Simulation summary

When K₂HfI₆ (space group R3̄) is calculated with GW (G0W0 from PBEsol), the calculated lowest direct bandgap is 3.906 eV.
When Co₅Al₄Ge (space group P4/mmm) (uniaxial strain ∥ [001]: +1%, transverse dimensions constant) is calculated with PBEsol (remark: without LO-TO splitting), the maximum zone-center phonon frequency (no LO-TO splitting) is 397 cm^-1.
When SrO2 (space group C2/c) is calculated with PET-OMAD-S (machine-learned potential), the volume per atom is 14.7 Å^3/atom. Experimentally, SrO2 (I4/mmm) has a volume of 13.76 Å³/atom (diffraction).
When RbBrF₂ (space group P6₃/mmc) ((0001) in-plane biaxial strain of +2%) is calculated with LDA, the volume per atom is 24.7 Å^3/atom.
When Ti₃Cu₃SiGe₂ (space group P6̄2m) is calculated with PBEsol, the volume per atom is 13.8 Å^3/atom.
We ran B1WC on Rb2I2BrCl (space group Cm) (+3.38% shear strain between [001] and [010]) and found that its calculated lowest direct bandgap is 3.051 eV.
We ran HSE06 on ordered Al₀.₇₅Ga₀.₂₅Sb (space group P4̄3m) (remark: doubtful: it includes the strain energy of another functional's geometry) and found that its mixing energy relative to GaSb and AlSb in the F4̄3m structure is 1.544 meV/atom.
We ran PBEsol on Ga₃PNSb (space group Cm) and found that its average DOS within approximately ±0.4 eV of the Fermi level is 0.184 states/eV per atom, its Hill shear modulus is 32.64 GPa, its VRH-averaged elastic modulus E is 85.42 GPa, its highest zone-center phonon frequency of the computed cell is 547.5 cm^-1, its VRH Poisson's ratio is 0.308 and its longitudinal sound speed in the polycrystalline material is 4.677 km s⁻¹.
We ran r2SCAN on BiCuOTe (space group P4/nmm) (remark: without LO-TO splitting) and found that its maximum zone-center phonon frequency (no LO-TO splitting) is 378 cm^-1.
We ran r2SCAN on ordered Hg₀.₂Zn₀.₈Se₀.₆Te₀.₄ (space group R3m) and found that its formation energy per atom is -0.60 eV atom⁻¹.
When Zr₄ZnInN₂ (space group P6̄m2) is calculated with PBEsol, the formation energy per atom is -1.15 eV atom⁻¹.
When α-Sn (space group Fd3̄m) ((110) in-plane biaxial strain of +0.5%) is calculated with r2SCAN, the D_calc is 5.531 g/cm^3, the average nearest-neighbor distance ⟨dNN⟩ is 2.847 Å, the shortest Sn nearest-neighbour distance is 2.847 Å, the first-shell Sn bond distance (max.) is 2.853 Å and the strain along the (110) plane normal is -0.304 %. As measured, unstrained Sn (α (grey tin), Fd-3m) has a density of 5.85 g/cm³ (274 K).
We ran PBEsol on AuPbAs (space group P3m1) (on the lattice of AuSbAs) and found that its average DOS within approximately ±0.2 eV of the Fermi level is 0.459 states/eV per atom.
We ran r2SCAN on AlHfIr₂ (space group Fm3̄m) and found that its average DOS within approximately ±0.2 eV of the Fermi level is 0.866 states/eV per atom, its Fermi velocity averaged over the Fermi surface is 3.198 10⁵ m/s, its ħω_p (directional average) is 4.804 eV and its directionally averaged resistivity–mean free path product is 8.304 10⁻¹⁶ Ω m².
We ran r2SCAN on Cd₂HgSeTe₂ (space group Imm2) and found that its D_calc is 6.331 g/cm^3, its average nearest-neighbor distance ⟨dNN⟩ is 2.761 Å, its cell parameter a is 4.565 Å, its b-axis length is 4.566 Å, its length of lattice vector c is 19.12 Å and its average distance from the Hg site to its 4 nearest neighbors is 2.772 Å.
We ran MS-B86bl on Si₂Ge₃C (space group Imm2) ((001) in-plane biaxial strain of +0.5%) and found that its average DOS within approximately ±0.2 eV of the Fermi level is 0.024 states/eV per atom, its strain-induced change in total energy is 0.574 meV/atom and its mean in-plane stress σ∥ (positive = tensile) is 1.011 GPa.
We ran N12 on YZrZnCd (space group I4/mmm) and found that its average DOS within approximately ±0.4 eV of the Fermi level is 0.851 states/eV per atom and its highest zone-center phonon frequency of the computed cell is 192.1 cm^-1.
We ran r2SCAN+rVV10 on PdAl (space group R3̄m) and found that its average DOS within approximately ±0.4 eV of the Fermi level is 0.302 states/eV per atom.
When Ba4TeO3 (space group Pm-3m) is calculated with PBEsol+D3(BJ), the calculated bandgap energy is 1.47 eV.
When W₂PtPd₃ (space group Pmm2) is calculated with r2SCAN, the volume per atom is 14.9 Å^3/atom.
When Sn₄PbGeS₂Te₄ (space group Cm) is calculated with PBEsol, the formation energy per atom is -0.31 eV atom⁻¹.
When Pb₆HfO₈ (space group Fm3̄m) is calculated with r2SCAN, the formation energy per atom is -1.55 eV atom⁻¹.
We ran PBEsol on TbRu₂B₂ (space group I4/mmm) (lattice fixed to that of TbFe₂B₂) (remark: without LO-TO splitting) and found that its maximum zone-center phonon frequency (no LO-TO splitting) is 537 cm^-1.
When TaW₂Cr (space group Imm2) is calculated with MACE-MPA-0 (machine-learned potential), the volume per atom is 15.5 Å^3/atom.
We ran WC on ScAg₃As₂O₈ (space group C2/m) and found that its calculated bandgap energy is 0.99 eV.
When MgZrF₆ (space group Fm3̄m) is calculated with PET-MAD-S 1.6+D3(BJ) (machine-learned potential), the formation energy per atom is -3.99 eV atom⁻¹.
When Zr₄Al (space group I4/m) is calculated with HISS, the calculated bandgap energy is 0.00 eV.
When MoTa₂NbC₄ (space group P4/mmm) is calculated with SevenNet-l3i5 (machine-learned potential), the volume per atom is 11.1 Å^3/atom.
We ran BLYP on NbPtCu₂ (space group P4/mmm) and found that its volume per atom is 15.8 Å^3/atom.
We ran PET-OMAD-S (machine-learned potential) on half-Heusler TiPtGe (space group F-43m) and found that its Hill shear modulus is 58.20 GPa, its VRH-averaged elastic modulus E is 155.2 GPa, its stiffness matrix element C11 is 205.9 GPa, its stiffness matrix element C12 is 130.0 GPa, its stiffness matrix element C44 is 77.54 GPa and its VRH Poisson's ratio is 0.334.
We ran PBEsol on L12 Pt₃Ag (space group Pm3̄m) (+2% uniaxial deformation along [110]) and found that its average DOS within approximately ±0.2 eV of the Fermi level is 0.917 states/eV per atom, its Fermi velocity averaged over the Fermi surface is 4.229 10⁵ m/s, its strain-induced change in total energy is 3.221 meV/atom and its tension-positive uniaxial stress is 3.195 GPa.
We ran SevenNet-0 (machine-learned potential) on AuNi2In (space group F222) and found that its highest zone-center phonon frequency of the computed cell is 203.3 cm^-1.